Simulation summary

* MgZnO2 (P-4m2), +1.2% biaxial strain in the (100) plane: DFT-LDA calculated smallest direct gap 1.735 eV [observed: MgZnO2 (alloy, P63mc): band gap 4.5 eV (film)]
* ordered CsCl<sub>0.5</sub>Br<sub>0.5</sub> (P4/mmm), (001) biaxial strain, ε = +3.6%: HSE calculated smallest direct gap 5.724 eV
* CuGaSTe (I2<sub>1</sub>2<sub>1</sub>2<sub>1</sub>), (010) biaxial strain, ε = -0.8%: GGA-PBEsol calculated smallest direct gap 0.169 eV
* CuPt-ordered InGaP2 (R3m), +3% biaxial strain in the (0001) plane, other dimensions held: PBE+D3(BJ) calculated smallest direct gap 0.395 eV [observed: unstrained Ga0.5In0.5P (CuPt-ordered, R3m): band gap 1.85 eV (298 K, ordered alloy, smallest gap observed)]
* In<sub>2</sub>AlAs<sub>2</sub>Sb (Imm2): AM05 (remark: doubtful: the gap is so narrow that the bands may be crossed or inverted) calculated smallest direct gap 0.036 eV
* Rb<sub>4</sub>PdPtC<sub>4</sub> (C2/m), sheared by +4.5% between the [010] and [100] axes: HSE06@PBE calculated smallest direct gap 2.170 eV
* Li<sub>2</sub>TaNbO<sub>6</sub> (R3), +1.2% axial strain in the [0001] direction: HSE06@PBE calculated smallest direct gap 5.483 eV
* Sc<sub>3</sub>Al<sub>2</sub>InN<sub>6</sub> (C2/m), cell parameters taken from Sc<sub>3</sub>Al<sub>2</sub>GaN<sub>6</sub>: DFT-LDA calculated smallest direct gap 0.640 eV